Q: What does r2SCAN+SOC give for hexagonal gallium sesquisulfide (ε_biax = +1% in the (0001) plane)?
A: The calculated lowest direct band-gap energy E_dir is 2.294 eV.
In experiments on unstrained Ga2S3 (monoclinic, Cc), the band gap is 3.05 eV (single crystal, 300 K, thermoreflectance).

Q: What does RS-DDH give for rhombohedral lutetium gallium aluminum oxide (LuGaAl2O6) (R3m)?
A: The calculated lowest direct band-gap energy E_dir is 5.606 eV.

Task: estimate the DFT-HSE06 result for monoclinic ordered K0.5Rb0.5TlO (Cm) (ε_biax = -2.4% in the (010) plane).
Answer: calculated lowest direct band-gap energy E_dir 2.597 eV

Task: estimate the DFT (LDA) result for GeSi2 (Imma).
Answer: calculated lowest direct band-gap energy E_dir 0.832 eV

Q: What does PBE0 give for CdInPS (R3m)?
A: The calculated lowest direct band-gap energy E_dir is 2.095 eV.

Q: What does DFT-HSE06 give for tetragonal silver mercury aluminum telluride (AgHg2AlTe4) (I-42m) (at p = 1.5 GPa)?
A: The calculated lowest direct band-gap energy E_dir is 1.023 eV.

Task: estimate the r2SCAN+SOC result for tetragonal ordered CdGe0.5Si0.5As2 (I-4) (at p = 3 GPa).
Answer: calculated lowest direct band-gap energy E_dir 0.811 eV

Q: What does B3PW91 give for monoclinic strontium palladium oxide (SrPdO3) (C2/m) (ε_biax = -1% in the (010) plane)?
A: The calculated lowest direct band-gap energy E_dir is 3.688 eV.

Q: What does DFT-HSE06 give for orthorhombic magnesium ruthenium oxide (MgRuO4) (Pnc2) (remark: doubtful: it relaxed to a cell whose proportions differ from the given one's by over 8%)?
A: The calculated lowest direct band-gap energy E_dir is 1.097 eV, the Hill shear modulus is 66.11 GPa, the E_VRH is 169.4 GPa, the Poisson's ratio (Hill) is 0.281, the longitudinal acoustic velocity (polycrystalline average) is 6.644 km/s and the speed of sound (shear waves, polycrystal) is 3.664 km/s.

Task: estimate the DFT-PBEsol result for tetragonal cesium strontium chloride (Cs2SrCl4) (I4/mmm).
Answer: calculated lowest direct band-gap energy E_dir 4.957 eV

Q: What does M08-HX give for triclinic ordered LiIn0.5Al0.5Se0.5S1.5 (P1) (+1.6% (001) biaxial strain, out-of-plane dimension fixed)?
A: The calculated lowest direct band-gap energy E_dir is 5.860 eV.

Q: What does r2SCAN-L give for Cs2ScInI4Br2 (P-1)?
A: The calculated lowest direct band-gap energy E_dir is 2.117 eV.